At the MACE-MPA-0 (machine-learned potential) level, hexagonal BaGeSi3O9 (space group P-6c2) (remark: without LO-TO splitting) shows a top optical phonon of 1063 cm-1.
According to optB88-vdW, hexagonal diamond Sn (space group P63/mmc) has a lowest optical phonon at the zone centre (negative if imaginary) of 19.37 cm⁻¹.
At the EAM (force field) level, PdNi2 (space group I4/mmm) shows a shear modulus (Hill average) of 54.15 GPa, a Young's modulus (Hill average) of 145.1 GPa, an elastic constant C11 of 239.5 GPa, an elastic constant C12 of 84.17 GPa, an elastic constant C13 of 132.6 GPa and an elastic constant C33 of 180.5 GPa.
According to r²SCAN, monoclinic ordered WGe0.5Si1.5 (space group Pm) (uniaxial strain ∥ [001]: -3%) has a density of states within about 0.4 eV of the Fermi level of 0.121 states/eV per atom, an energy relative to the unstrained cell of 19.76 meV/atom and a uniaxial stress, positive in tension of -15.73 GPa.
At the GGA-PBE level, a nanosheet of Ge3S5Te (lattice fixed to that of Hf3S5Te) shows a density of states within about 0.2 eV of the Fermi level of 0.237 states/eV per atom.
According to PET-MAD-S 1.6+D3(BJ) (machine-learned potential), hexagonal ordered W0.5Mo0.5Se2 (space group P-6m2) (-1.5% biaxial strain parallel to (0001)) has a lowest optical phonon at the zone centre (negative if imaginary) of 20.85 cm⁻¹.
According to DFT-LDA, CdZnSeTe (space group Pmm2) (-1% biaxial strain in the (001) plane) has a volume of 27 Å³/atom.
According to rVV10, L10 PtPd (-1% biaxial strain parallel to (001)) has a density of states within about 0.2 eV of the Fermi level of 1.989 states/eV per atom, an energy relative to the unstrained cell of 1.951 meV/atom and a mean in-plane stress, positive in tension of -1.906 GPa.
According to GGA-PBEsol, Heusler TiNi2Ga (space group Fm-3m) has a volume of 12 Å³/atom. Experimentally, it has a volume of 12.71 Å³/atom (diffraction).
According to MS2, body-centered cubic titanium has a volume of 17 Å³/atom. As measured, Ti (Im-3m) has a volume of 17.68 Å³/atom (298 K, diffraction).
According to DFT-LDA, tetragonal SnBiSbSe4 (space group I-4m2) (remark: without LO-TO splitting) has a top optical phonon of 138 cm-1.
According to SevenNet-l3i5+D3(BJ) (machine-learned potential), monoclinic In6TeSSe4 (space group Cm) (-2.4% biaxial strain parallel to (001)) has a volume of 27 Å³/atom.
At the HSE06+D3(BJ) level, 2H-copper(I) gallium oxide (space group P6_3/mmc) shows a computed band gap of 2.2 eV. Experiment gives CuGaO2 (delafossite) an optical gap of 3.6 eV (direct absorption edge).
According to SevenNet-l3i5+D3(BJ) (machine-learned potential), Bi5SbSe4Te5 (space group Cm) (+1.2% biaxial strain in the (001) plane) has a volume of 31 Å³/atom.
At the optB88-vdW level, tetragonal ordered PbW0.5Mo0.5O4 (space group I-4) (remark: doubtful: it includes the strain energy of another functional's geometry) shows an energy of formation of -2.2 eV/atom.
According to GGA-PBE, orthorhombic ordered Sb0.5P0.5AsGa (space group Imm2) has a lowest optical phonon at the zone centre (negative if imaginary) of 42.15 cm⁻¹.
At the r²SCAN level, rhombohedral AuIn2Sn2Sb (space group R3m) shows a density of states within about 0.2 eV of the Fermi level of 0.390 states/eV per atom.
According to DFT-LDA, monoclinic Sc4AsN3 (space group Cm) has a shear modulus (Hill average) of 31.98 GPa, a Young's modulus (Hill average) of 83.93 GPa, a Poisson's ratio (Hill average) of 0.312, a longitudinal speed of sound in a polycrystal of 5.517 km/s and a transverse speed of sound in a polycrystal of 2.883 km/s.
At the HSE level, trigonal ordered InTe0.5Se0.25S0.25 (space group P3m1) (-0.5% biaxial strain parallel to (0001)) shows a computed smallest direct gap of 0.640 eV.
At the GLLB-SC level, monoclinic Sr2CP2Cl2 (space group C2/m) (-2% biaxial strain parallel to (001)) shows a hole mass (harmonic mean over directions) of 0.982 m_e.
According to MACE-MPA-0 (machine-learned potential), monoclinic ordered Ta0.25Nb0.75As0.5Sb0.5 (space group Cm) has a volume of 20 Å³/atom.
At the r²SCAN+rVV10 level, SnGe2N4 (space group Imma) (-2% biaxial strain in the (001) plane) shows a mean electron mass of 0.19 m_e.
According to r²SCAN, AlPSe4 (space group I222) has a mean electron mass of 0.73 m_e.
According to SevenNet-0 (machine-learned potential), Co2NiGe6 (space group P-3m1) (remark: without LO-TO splitting) has a top optical phonon of 233 cm-1.
According to MACE-MPA-0 (machine-learned potential), orthorhombic ordered In0.5Ga0.5Se0.5Te0.5 (space group Ima2) (-1% biaxial strain parallel to (001)) has a volume of 29 Å³/atom.
At the LAK level, rutile SnO2 (space group P42/mnm) (+1.2% biaxial strain in the (110) plane) shows a volume of 12 Å³/atom. Experimentally, unstrained SnO2 (P42/mnm) has a volume of 11.97 Å³/atom (diffraction).
At the DFT-LDA level, monoclinic iron dichloride (space group C2/m) (+3% biaxial strain parallel to (001)) (remark: not the ground state) shows a net moment of 0.0 μB/atom. Experiment gives unstrained FeCl2 (R-3m) a saturation moment per atom of 1.467 μB (single crystal, in a saturating field, 4.2 K, saturation magnetisation above the metamagnetic transition).
At the LAK level, trigonal Al5BN6 (space group P3m1) shows an energy of formation of -1.4 eV/atom.
At the PET-OMat-S (machine-learned potential) level, monoclinic Ga4Al4N7Sb (space group Cm) shows an energy of formation of -0.6 eV/atom.
According to Stillinger-Weber (force field), trigonal ordered ZnSe0.5Te0.5 (space group P3m1) has a bulk modulus of 78 GPa.
At the DFT-LDA level, tetragonal ScBiAl2O6 (space group I-42m) (under 10 GPa pressure) shows a computed band gap of 2.8 eV.
At the r²SCAN level, monoclinic Ag3Cu3AlSn (space group Pm) (+1.2% biaxial strain parallel to (001)) shows a volume of 16 Å³/atom.